Calculated properties

SOGGA11-X run on Sr2HfPtO6 (C2/m), +3% biaxial strain in the (001) plane finished: calculated smallest valence-to-conduction band gap at the same k-point = 5.768 eV
r²SCAN run on OSeZn2 (I-42d) finished: unit-cell edge length a = 5.092 Å, c-axis lattice parameter = 10.13 Å, ρ = 5.710 g/cc, average nearest-neighbor distance = 2.114 Å
r²SCAN run on CaScZn4 (Pmmm) (remark: without LO-TO splitting) finished: highest optical phonon frequency at Γ = 233 1/cm
r²SCAN run on CLiNO (Cmcm) (remark: without LO-TO splitting) finished: highest optical phonon frequency at Γ = 2230 1/cm
GGA-PBEsol run on BBeMg2N3 (P63/mmc) finished: me* = 0.35 m0
GGA-PBEsol run on ZnAu2Al (P4/mmm) (remark: without LO-TO splitting) finished: highest optical phonon frequency at Γ = 220 1/cm
PET-OMat-S (machine-learned potential) run on H2NiTi2 (I4/mmm) (remark: without LO-TO splitting) finished: highest optical phonon frequency at Γ = 1278 1/cm
MS1 run on Al2O4Sr (P21/m) (remark: doubtful) finished: me* = 1.20 m0
PET-OMAD-S (machine-learned potential) run on AsCsRb2 (Fm-3m) finished: bulk modulus K = 14 GPa
r²SCAN run on O2Sr (C2/c), -2.25% biaxial strain in the (001) plane, other dimensions held finished: average nearest-neighbor distance = 1.824 Å, shortest O–X distance (X in the first shell) = 1.493 Å, largest O–ligand distance in the first coordination shell = 1.493 Å
HISS run on TiNi2 (Cmcm), +2% uniaxial strain along [010] (remark: doubtful) finished: energy relative to the unstrained structure = 3.574 meV atom⁻¹, uniaxial normal stress (compression negative) = 3.768 GPa
TM run on CuO (P42/mmc), -0.8% uniaxial strain along [100] finished: V/N = 10.8 A^3/atom; vs experiment: unstrained CuO (C2/c): volume = 10.13 Å³/atom (diffraction)
HSEsol+SOC run on Mo2N4TaW (Amm2) finished: calculated band gap Eg = 0.00 eV
rev-vdW-DF2 run on Al4PtRh2 (Cmmm) finished: E_f = -0.94 eV/atom
GGA-PBEsol run on Cu4InSc (F-43m), +2.4% uniaxial strain along [001], other dimensions held (remark: without LO-TO splitting) finished: highest optical phonon frequency at Γ = 299 1/cm
GGA-PBEsol run on Ti3InN (Pm-3m) (remark: without LO-TO splitting) finished: highest optical phonon frequency at Γ = 604 1/cm
r²SCAN run on Al2PtSiSr (I4mm) finished: unit-cell edge length a = 4.229 Å, c-axis lattice parameter = 10.98 Å, ρ = 6.170 g/cc, average nearest-neighbor distance = 2.635 Å
HSE06+BSE run on MgO8P2Pb (C2/m) finished: binding energy E_bind of the lowest momentum-direct exciton = 0.749 eV
WC run on 8H-SiC (P63mc), at 5 GPa finished: calculated smallest valence-to-conduction band gap at the same k-point = 2.777 eV; vs experiment: SiC (cubic, F-43m) at ambient pressure: smallest direct gap = 6.0 eV (300 K)
LDA run on Ir3Ni2PdSc6 (Cmmm) (remark: doubtful: it includes the strain energy of another functional's geometry) finished: E_f = -0.84 eV/atom
HSE run on GaNiTi2 (P4/mmm) finished: c44 = 83.79 GPa
r²SCAN+rVV10 run on GaHfTa (P4/nmm) (remark: doubtful: it includes the strain energy of another functional's geometry) finished: E_f = -0.41 eV/atom
MS-PBEl run on rutile-type O2Zr (P42/mnm), +2% biaxial strain in the (001) plane finished: energy relative to the unstrained structure = 9.746 meV atom⁻¹, mean in-plane normal stress in the tension-positive convention = 6.104 GPa
PET-MAD-S 1.6 (machine-learned potential) run on P2Ru2Sc (I4/mmm) finished: V/N = 14.6 A^3/atom
GGA-PBEsol run on Sr4ZnS5 (I4/mmm) finished: me* = 0.33 m0
PBEsol+SOC run on AuGaTe2 (I-42d) finished: V/N = 29.4 A^3/atom
GGA-PBEsol run on CuRuSi2Sr2 (P-4m2) finished: electrical resistivity at 300 K = 33.1 uOhm cm
Stillinger-Weber (force field) run on Cd4HgSe5 (R3m) finished: GH = 28.37 GPa, Young's modulus (Voigt–Reuss–Hill average) = 72.25 GPa, c11 = 93.91 GPa, c12 = 34.28 GPa, c13 = 31.24 GPa, c33 = 96.97 GPa
rVV10 run on GaIr3Ti2 (P4/mmm) finished: V/N = 15.3 A^3/atom
MS0 run on N2TaW (P-6) finished: density of states within about 0.4 eV of the Fermi energy = 0.432 states/eV per atom
r²SCAN run on IrMo4Pt3 (Cmm2) finished: electrical resistivity at 300 K = 15.1 uOhm cm
r²SCAN run on B2 ZnZr (remark: doubtful) finished: Fermi-surface average of vF = 2.791 10⁵ m/s, free-carrier plasma energy averaged over all directions = 1.857 eV